DFT results

monoclinic Ni<sub>5</sub>O<sub>6</sub> in C2/m, No. 12; r²SCAN+U; formation energy: -1.08 eV per atom
(01-12)-oriented rhombohedral Nb<sub>15</sub>Al<sub>3</sub>Sn<sub>2</sub> surface in R-3, No. 148; r2SCAN; work function: 3.87 eV
monoclinic Au<sub>2</sub>TaF<sub>3</sub> in C2/c, No. 15; r2SCAN; volume: 16.3 Å³ per atom
tetragonal Pt<sub>3</sub>RhO<sub>5</sub> in P4<sub>2</sub>/m, No. 84; r²SCAN+rVV10 (remark: the magnetic order is undecided); net magnetic moment: 0.00 μB per atom
NiFeAl2S5 in P63/mmc; r²SCAN+rVV10; density: 3.17 g/cm³; energy above competing phases: 136 meV/atom; cohesive energy: 4.43 eV/atom; states at Fermi level: 0.27 per eV per atom
monoclinic MnSnVO<sub>6</sub> in P2/c, No. 13; r²SCAN+U (remark: the magnetic order is undecided); largest atomic moment: 4.00 μB; magnetisation: 0.49 T; lead of parallel spins over the best other order: 0.0 meV per magnetic atom
monoclinic Y<sub>3</sub>Rh<sub>2</sub>Ge in P2<sub>1</sub>/m, No. 11; r2SCAN; density: 6.90 g/cm³; energy above competing phases: 53 meV/atom; cohesive energy: 5.40 eV/atom; states at Fermi level: 0.56 per eV per atom
AsS in C2/m; r²SCAN+rVV10; volume: 24.3 Å³ per atom [experiment: AsS (P21/c): volume = 24.90 Å³/atom (diffraction)]
tetragonal Ca<sub>2</sub>Sn in P4/nmm, No. 129; r2SCAN; volume: 33.3 Å³ per atom
tetragonal WSi in P4/nmm, No. 129; r2SCAN; bulk modulus: 257 GPa
monoclinic Ca<sub>2</sub>Y<sub>2</sub>O<sub>5</sub> in C2/m, No. 12; r2SCAN; volume: 15.2 Å³ per atom
YRh2Pt4AuAl4 in I4/mmm; the RPA on formation and cohesion (on r²SCAN's orbitals); formation energy by the RPA: -1.04 eV per atom; cohesive energy by the RPA: 5.55 eV per atom